Calculated properties

Al3N2P (space group Imm2)
functional: MACE-MPA-0+D3(BJ) (machine-learned potential)
mean atomic volume: 12.9 Å3/atom

W3HfO8 (space group C2/m)
functional: DFT (PBEsol)
mean atomic volume: 11.4 Å3/atom

SnRbCsBrCl5 (space group Imm2)
functional: DFT-LDA
mean atomic volume: 27.9 Å3/atom

Cu2Ni (space group Immm)
functional: DFT (PBEsol)
mean atomic volume: 11.0 Å3/atom

C40 NbSi2 (space group P6422)
functional: MACE-MPA-0 (machine-learned potential)
mean atomic volume: 14.7 Å3/atom
lab value: volume = 14.60 Å³/atom (diffraction)

ScNbO4 (space group Cmmm)
functional: DFT (PBEsol)
mean atomic volume: 11.8 Å3/atom

GeSi3 (space group P3m1)
functional: DFT (PBEsol)
mean atomic volume: 20.6 Å3/atom

Sn2SeO3 (space group R-3m)
functional: DFT (PBEsol)
mean atomic volume: 17.0 Å3/atom